Simulation summary

Task: estimate the MACE-MPA-0 (machine-learned potential) result for B$_{2}$Mg$_{3}$S$_{6}$ (Pnnm, no. 58) (remark: without LO-TO splitting).
Answer: highest-frequency Γ mode without LO–TO splitting 792 cm⁻¹

Task: estimate the PET-OMat-S (machine-learned potential) result for CoPt2Si6 (I4/mmm) (remark: without LO-TO splitting).
Answer: highest-frequency Γ mode without LO–TO splitting 399 cm⁻¹

Q: What does GGA-PBE give for GeS (R3m, no. 160) (remark: without LO-TO splitting)?
A: The highest-frequency Γ mode without LO–TO splitting is 217 cm⁻¹.

Q: What does GGA-PBEsol give for wurtzite CdSe (P63mc) (+1% uniaxial strain along [0001]) (remark: without LO-TO splitting)?
A: The highest-frequency Γ mode without LO–TO splitting is 182 cm⁻¹.

Q: What does r²SCAN give for wurtzite AlN (P6$_{3}$mc, no. 186) (remark: without LO-TO splitting)?
A: The highest-frequency Γ mode without LO–TO splitting is 745 cm⁻¹.
As measured, AlN (F-43m) has a highest zone-centre phonon of 646 cm⁻¹ (film, infrared spectroscopic ellipsometry).

Q: What does GGA-PBEsol give for Li$_{2}$O$_{2}$Pd (Immm, no. 71) (uniaxial strain ε = -2.25% along [010]) (remark: without LO-TO splitting)?
A: The highest-frequency Γ mode without LO–TO splitting is 673 cm⁻¹.

Task: estimate the PBEsol+D4 result for a sheet of AuHO2 (remark: without LO-TO splitting).
Answer: highest-frequency Γ mode without LO–TO splitting 1434 cm⁻¹

Task: estimate the GGA-PBE result for La$_{2}$S$_{2}$Te (P$\bar{3}$m1, no. 164) (lattice fixed to that of Nd$_{2}$S$_{2}$Te) (remark: without LO-TO splitting).
Answer: highest-frequency Γ mode without LO–TO splitting 267 cm⁻¹

Q: What does GFN1-xTB (tight binding) give for wurtzite InN (P63mc) (-0.75% uniaxial strain along [1-100]) (remark: without LO-TO splitting)?
A: The highest-frequency Γ mode without LO–TO splitting is 433 cm⁻¹.
Measurements on InN (F-43m) find a highest zone-centre phonon of 457 cm⁻¹ (film, Raman scattering).

Task: estimate the revPBE result for orthorhombic perovskite BaO$_{3}$Ti (+2.4% (100) biaxial strain) (remark: without LO-TO splitting).
Answer: highest-frequency Γ mode without LO–TO splitting 605 cm⁻¹
Experimentally, unstrained BaO3Ti (Amm2) has a highest zone-centre phonon of 532 cm⁻¹ (Raman scattering).

Q: What does Stillinger-Weber (force field) give for CdHgSe$_{4}$Zn$_{2}$ (P3m1, no. 156) (remark: without LO-TO splitting)?
A: The highest-frequency Γ mode without LO–TO splitting is 321 cm⁻¹.

Q: What does GGA-PBEsol give for AsIn$_{3}$PSb (Imm2, no. 44) (remark: without LO-TO splitting)?
A: The highest-frequency Γ mode without LO–TO splitting is 285 cm⁻¹.

Task: estimate the MACE-MPA-0 (machine-learned potential) result for PbSe$_{6}$SnTi$_{2}$ (P4/mmm, no. 123) (remark: without LO-TO splitting).
Answer: highest-frequency Γ mode without LO–TO splitting 221 cm⁻¹

Task: estimate the GGA-PBE result for HfO$_{5}$W (I4mm, no. 107) (remark: without LO-TO splitting).
Answer: highest-frequency Γ mode without LO–TO splitting 1009 cm⁻¹

Task: estimate the GFN1-xTB (tight binding) result for CdGa$_{4}$MgO$_{8}$ (F$\bar{4}$3m, no. 216) (remark: without LO-TO splitting).
Answer: highest-frequency Γ mode without LO–TO splitting 542 cm⁻¹

Q: What does GGA-PBEsol give for GaInPSb (P3m1, no. 156) (lattice fixed to that of InGaAsSb) (remark: without LO-TO splitting)?
A: The highest-frequency Γ mode without LO–TO splitting is 286 cm⁻¹.

Q: What does GGA-PBEsol give for InN$_{6}$Sc$_{5}$ (P$\bar{6}$m2, no. 187) (remark: without LO-TO splitting)?
A: The highest-frequency Γ mode without LO–TO splitting is 621 cm⁻¹.

Task: estimate the GGA-PBEsol result for CdMgO$_{6}$Sn$_{2}$ (R3, no. 146) (remark: without LO-TO splitting).
Answer: highest-frequency Γ mode without LO–TO splitting 610 cm⁻¹

Q: What does GGA-PBE give for a sheet of SbScSe2Te (remark: without LO-TO splitting)?
A: The highest-frequency Γ mode without LO–TO splitting is 248 cm⁻¹.

Task: estimate the MACE-MPA-0 (machine-learned potential) result for Fe$_{5}$Mn$_{3}$ (Im$\bar{3}$m, no. 229) (remark: without LO-TO splitting).
Answer: highest-frequency Γ mode without LO–TO splitting 217 cm⁻¹

Task: estimate the GGA-PBEsol result for cubic BaCl$_{2}$ (Fm$\bar{3}$m, no. 225) (remark: without LO-TO splitting).
Answer: highest-frequency Γ mode without LO–TO splitting 164 cm⁻¹

Task: estimate the Stillinger-Weber (force field) result for a two-dimensional crystal of S$_{2}$W (remark: without LO-TO splitting).
Answer: highest-frequency Γ mode without LO–TO splitting 486 cm⁻¹

Q: What does GGA-PBEsol give for hcp Cu (+1% (11$\bar{2}$0) biaxial strain) (remark: without LO-TO splitting)?
A: The highest-frequency Γ mode without LO–TO splitting is 252 cm⁻¹.

Task: estimate the GGA-PBE result for AlInMgO$_{4}$ (R3m, no. 160) (under 3 GPa pressure) (remark: without LO-TO splitting).
Answer: highest-frequency Γ mode without LO–TO splitting 704 cm⁻¹

Task: estimate the PET-OMAD-S (machine-learned potential) result for BaAlSi (P-6m2) (-1% biaxial strain in the (0001) plane) (remark: without LO-TO splitting).
Answer: highest-frequency Γ mode without LO–TO splitting 422 cm⁻¹

Task: estimate the GGA-PBEsol result for IrLaP (I4$_{1}$md, no. 109) (remark: without LO-TO splitting).
Answer: highest-frequency Γ mode without LO–TO splitting 344 cm⁻¹

Q: What does GGA-PBE give for AgCd$_{2}$Cu (P4/mmm, no. 123) (remark: without LO-TO splitting)?
A: The highest-frequency Γ mode without LO–TO splitting is 153 cm⁻¹.

Q: What does EAM (force field) give for CoPtNi (P3m1) (remark: without LO-TO splitting)?
A: The highest-frequency Γ mode without LO–TO splitting is 278 cm⁻¹.

Task: estimate the GGA-PBE result for rhombohedral Sb (uniaxial ε_[11$\bar{2}$0] = +2%, ε$_{⊥}$ = 0) (remark: without LO-TO splitting).
Answer: highest-frequency Γ mode without LO–TO splitting 148 cm⁻¹
In the lab, unstrained Sb (rhombohedral beta-antimony, R-3m) shows a highest zone-centre phonon of 150.1 cm⁻¹ (Raman microscopy).

Task: estimate the GGA-PBE result for Sc2InAlN4 (C2/m) (remark: without LO-TO splitting).
Answer: highest-frequency Γ mode without LO–TO splitting 635 cm⁻¹

Q: What does PET-OMat-S (machine-learned potential) give for Tl2InVF6 (Fm-3m) (remark: without LO-TO splitting)?
A: The highest-frequency Γ mode without LO–TO splitting is 490 cm⁻¹.

Task: estimate the MACE-MPA-0 (machine-learned potential) result for BeSe$_{3}$Zn$_{2}$ (Immm, no. 71) (remark: without LO-TO splitting).
Answer: highest-frequency Γ mode without LO–TO splitting 245 cm⁻¹
In experiments on BeSe3Zn2 (alloy, F-43m), the highest zone-centre phonon is 466 cm⁻¹ (Raman backscattering).